Computed values

At the DFT-PBEsol level, rhombohedral lead molybdenum oxide Pb3MoO6 (space group R-3) (at the lattice parameters of Ca3MoO6) (remark: without LO-TO splitting) shows a top zone-centre optical mode of 766 cm^-1. According to optPBE-vdW, monoclinic magnesium beryllium cadmium telluride Mg4BeCdTe6 (space group Cm) has a harmonic mean of the directional hole effective masses of 0.439 m_e and a mixing energy relative to Be5CdTe6 and Mg5CdTe6 in the P31m structure of 15.06 meV per atom. According to DFT-PBEsol, rhombohedral ordered GeS0.2Se0.4Te0.4 (space group R3m) (+2% (0001) biaxial strain, out-of-plane dimension fixed) (remark: without LO-TO splitting) has a top zone-centre optical mode of 218 cm^-1. According to optB88-vdW, monoclinic CdAsP (space group C2) (remark: doubtful: it includes the strain energy of another functional's geometry) has a ΔH_f of -0.07 eV atom⁻¹. According to DFT-r2SCAN, monoclinic strontium gallium selenide SrGa4Se7 (space group C2/c) has an electron effective mass of 0.23 m_e. At the DFT-r2SCAN level, trigonal ordered Mg0.375Hg0.625S0.75Se0.25 (space group P3m1) shows a ΔH_f of -0.73 eV atom⁻¹. According to DFT-HSE06, rhombohedral titanium tantalum vanadium carbide TiTa2VC3 (space group R3m) has a calculated energy gap of 0.00 eV. At the DFT-r2SCAN level, cubic intermetallic VMo (space group Pm-3m) shows a DOS within ~0.4 eV of E_F of 0.845 states/eV per atom, a G_VRH of 64.68 GPa, a polycrystalline Young's modulus (Hill) of 177.9 GPa, a maximum zone-centre vibrational frequency of the computational cell of 299.5 cm^-1, a mixing enthalpy (reference states: Mo and V, both in space group Im-3m) of -130.7 meV per atom and a ν_VRH of 0.376. According to MACE-MPA-0 (machine-learned potential), rhombohedral magnesium zirconium carbide MgZr2C (space group R3m) has a ΔH_f of -0.50 eV atom⁻¹. According to DFT-HSE06, monoclinic sodium lanthanum bismuth sulfide Na2LaBiS4 (space group P2/m) has a harmonic mean of the directional hole effective masses of 0.542 m_e. In experiments on LuVO4 (I41/amd), the volume is 12.80 Å³/atom (298 K, diffraction). At the DFT-PBEsol level, monoclinic lutetium orthovanadate (LuVO4) (space group P2/c) shows a cell volume per atom of 10.8 A^3/atom. At the SevenNet-l3i5 (machine-learned potential) level, orthorhombic intermetallic NiCuIn (space group Amm2) shows a cell volume per atom of 16.5 A^3/atom.